yellow-phase cesium tin iodide in #62 by RPBE => heat of formation -0.96 eV per atom
monoclinic sodium hexafluoroaluminate by PBE => heat of formation -3.12 eV per atom; vs observed: formation enthalpy -3301.2 kJ/mol
K2AgIn3Se6 in C2/c by PBE0 => heat of formation -0.91 eV per atom
L12 Fe₃Pt by LDA => heat of formation 0.06 eV per atom
filled skutterudite LaFe₄Sb₁₂ by LAK => heat of formation 0.04 eV per atom
rhombohedral bismuth triiodide by r²SCAN => heat of formation -0.54 eV per atom; vs observed: formation enthalpy -150.6 kJ/mol (trigonal, D0_5 type, 298.15 K)
D022 VPt₃ in #139 by HSE06, corrected for spin-orbit coupling => heat of formation -0.57 eV per atom; vs observed: formation enthalpy -110 kJ/mol, or -0.284 eV/atom (direct synthesis calorimetry at 1473 K)
AgTe in Pnma by HSE06 => heat of formation -0.13 eV per atom
tetragonal dimanganese antimonide by HSE06, corrected for spin-orbit coupling => heat of formation -0.20 eV per atom; vs observed: formation enthalpy -7.8 kcal/mol, or -0.113 eV/atom (298 K)
RbOs₂O₆ β-pyrochlore by revTPSS => heat of formation -1.12 eV per atom
hexagonal Laves phase CaMg₂ by B3LYP => heat of formation -0.14 eV per atom; vs observed: formation enthalpy -9.7 kcal/mol (298 K)
A15 triniobium aluminide in #223 by PBEsol => heat of formation -0.18 eV per atom; vs observed: formation enthalpy -77 kJ/mol (powder, 298 K, Knudsen effusion vapour pressure)
BaFeSi4O10 in P4/ncc by revTPSS => heat of formation -2.65 eV per atom
cubic perovskite cesium calcium chloride by revPBE+D3 => heat of formation -2.48 eV per atom
orthorhombic calcium bromide by RPBE => heat of formation -2.02 eV per atom; vs observed: formation enthalpy -682.8 kJ/mol
EuOs₄Sb₁₂ in #204 by r²SCAN+D3 => heat of formation -0.23 eV per atom
Na₃WO₄Cl in #129 by HSEsol => heat of formation -2.13 eV per atom
sodium peroxide in #189 by RPBE => heat of formation -0.94 eV per atom; vs observed: formation enthalpy -510.9 kJ/mol (298 K)
Ru2VGe in Fm-3m by PET-OMATPES (a learned potential that was trained on r²SCAN), at its own relaxed structure and not DFT's => heat of formation -0.42 eV per atom
ytterbium hexaboride in #221 by HSE06+D3 => heat of formation -0.47 eV per atom
cubic barium titanate in #221 by BEEF-vdW => heat of formation -3.14 eV per atom; vs observed: BaTiO3 (α): formation enthalpy -1651.8 kJ/mol, or -3.424 eV/atom (298 K)
Ce2O3 in P-3m1 by PBE+D3 => heat of formation -3.31 eV per atom; vs observed: formation enthalpy -440 kcal/mol
Tl₂Hg₃S₄ in #15 by HSE06+D3 => heat of formation -0.29 eV per atom
W5Si3-type Cr₅Si₃ by PBE => heat of formation -0.30 eV per atom; vs observed: formation enthalpy -0.2739 eV/atom (298 K)